{"formula": "Al1 Ni5", "sg": "Cmmm", "xc": "optPBE-vdW", "net magnetic moment μ [μ_B/atom]": 0.20}
{"formula": "Cu2 Mn1 S4 Sn1", "sg": "Fmm2", "xc": "DFT (PBEsol)", "net magnetic moment μ [μ_B/atom]": 0.00, "experiment": "Cu2 Mn1 S4 Sn1 (I-42m): saturation moment per atom 0.5875 μB (in a saturating field, 1.4 K, vibrating-sample magnetometry)"}